- stishovite (silica) (P4$_2$/mnm): PBE volume 8.0 Å^3/atom [experiment: volume 7.75 Å³/atom (diffraction)]
- CsCl-type nickel monoaluminide: revPBE volume 12.3 Å^3/atom [experiment: volume 11.96 Å³/atom (diffraction)]